Calculated properties

formula	symmetry	experimental value	theory	remark	result
trigonal ZrMoS$_3$Te	P3m1	-	PBE+D3(BJ)	-	density 5.574 g/cm³; mean distance to the nearest neighbour 2.544 Å; lattice constant a 3.319 Å; lattice constant c 12.83 Å; mean distance from the Zr site to its 3 nearest neighbours 2.485 Å
ZrSnS4	P-3m1	-	rev-vdW-DF2	-	density 4.128 g/cm³; mean distance to the nearest neighbour 2.579 Å; lattice constant a 3.669 Å; lattice constant c 11.67 Å; mean distance from the Zr site to its 6 nearest neighbours 2.569 Å
tetragonal Hf$_4$TiGeSi$_2$O$_{16}$	P$\bar{4}$m2	-	DFT-LDA	-	density 7.220 g/cm³; mean distance to the nearest neighbour 1.758 Å; lattice constant a 6.583 Å; lattice constant c 6.085 Å; mean distance from the Ge site to its 4 nearest neighbours 1.728 Å
orthorhombic InAg$_3$O$_2$	Pmma	-	GGA-PBE	-	density 6.517 g/cm³; mean distance to the nearest neighbour 2.131 Å; lattice constant a 7.783 Å; lattice constant b 6.317 Å; lattice constant c 4.876 Å; mean distance from the Ag site to its 2 nearest neighbours 2.094 Å
hexagonal Pt$_2$Sb$_3$	P6$_3$/mmc	-	GGA-PBEsol	-	density 11.29 g/cm³; mean distance to the nearest neighbour 2.758 Å; lattice constant a 4.493 Å; lattice constant c 12.71 Å; mean distance from the Sb site to its first shell of neighbours 3.055 Å
cubic Mn$_4$Te$_3$Se	Pm$\bar{3}$m	-	GGA-PBEsol	not the ground state	density 6.665 g/cm³; mean distance to the nearest neighbour 2.769 Å; lattice constant a 5.537 Å; mean distance from the Mn site to its 6 nearest neighbours 2.769 Å
PbSi5Ge6	C2	-	GGA-PBEsol	-	density 4.798 g/cm³; mean distance to the nearest neighbour 2.417 Å; lattice constant a 12.63 Å; lattice constant b 5.659 Å; lattice constant c 7.996 Å; β of the conventional cell 108.4 °
hexagonal molybdenum monoarsenide	P6$_3$/mmc	-	GGA-PBEsol	-	density 8.949 g/cm³; mean distance to the nearest neighbour 2.535 Å; lattice constant a 3.313 Å; lattice constant c 13.34 Å; mean distance from the As site to its 6 nearest neighbours 2.538 Å
orthorhombic barium titanium oxide	-	a = 3.99, b = 5.669, c = 5.682 Å (diffraction, on the paper's own axes); BaTiO3 (P4mm): density = 6.02 g/cm³ (300 K)	DFT-LDA	-	density 6.224 g/cm³; mean distance to the nearest neighbour 2.072 Å; lattice constant a 3.940 Å; lattice constant b 5.615 Å; lattice constant c 5.625 Å; shortest distance from Ti to another atom 1.878 Å
cubic IrAl$_2$	Fm$\bar{3}$m	-	GGA-PBEsol	-	density 8.177 g/cm³; mean distance to the nearest neighbour 2.532 Å; lattice constant a 5.848 Å; mean distance from the Ir site to its 8 nearest neighbours 2.532 Å
monoclinic lutetium orthoniobate	P2$_1$	-	GGA-PBEsol	-	density 7.981 g/cm³; mean distance to the nearest neighbour 2.013 Å; lattice constant a 5.114 Å; lattice constant b 5.149 Å; lattice constant c 5.309 Å; β of the conventional cell 98.85 °
trigonal Nb$_2$Sn$_2$S$_3$Se$_5$	P3m1	-	PBE+D3(BJ)	-	density 5.857 g/cm³; mean distance to the nearest neighbour 2.609 Å; lattice constant a 3.533 Å; lattice constant c 23.97 Å; mean distance from the Sn site to its 6 nearest neighbours 2.661 Å
orthorhombic PbMgSSe	Pmm2	-	r2SCAN meta-GGA	-	density 4.675 g/cm³; mean distance to the nearest neighbour 2.602 Å; lattice constant a 4.228 Å; lattice constant b 4.477 Å; lattice constant c 6.429 Å; mean distance from the Mg site to its 4 nearest neighbours 2.541 Å
Li3Co2NbO6	C2/m	-	GGA-PBEsol	-	density 4.927 g/cm³; mean distance to the nearest neighbour 1.982 Å; lattice constant a 15.05 Å; lattice constant b 2.981 Å; lattice constant c 5.205 Å; β of the conventional cell 109.0 °
rhombohedral FeCS$_3$	R$\bar{3}$c	-	GGA-PBEsol	-	density 4.204 g/cm³; mean distance to the nearest neighbour 1.808 Å; lattice constant a 5.336 Å; lattice constant c 15.77 Å; mean distance from the S site to its first shell of neighbours 1.698 Å
cubic mercury(I) iodide	Pm$\bar{3}$m	HgI (tetragonal, I4/mmm): density = 7.7 g/cm³	r2SCAN+D3(BJ)	-	density 8.971 g/cm³; mean distance to the nearest neighbour 3.402 Å; lattice constant a 3.928 Å; shortest distance from Hg to another atom 3.402 Å